Within rev-vdW-DF2, alpha-AuO2F6 (-3% uniaxial strain along [100]) is found to have a volume of 13 Å³/atom. In experiments on unstrained AuO2F6 (P-1), the volume is 13.27 Å³/atom (diffraction).
Within HSE06@PBE, Ga3Al5N8 (P3m1) (P3m1 order with 25% unlike pairs) is found to have a calculated smallest direct gap of 4.240 eV.
Ga4SbP3 (P-43m) (on the lattice of Al4SbP3) was studied in PBEsol, where its calculated band gap equals 0.3 eV.
Within EAM (force field), B11 TiAg (P4/nmm) (+1.5% biaxial strain in the (001) plane) is found to have a volume of 18 Å³/atom. In the lab, unstrained TiAg (P4/mmm) shows a volume of 17.17 Å³/atom (diffraction).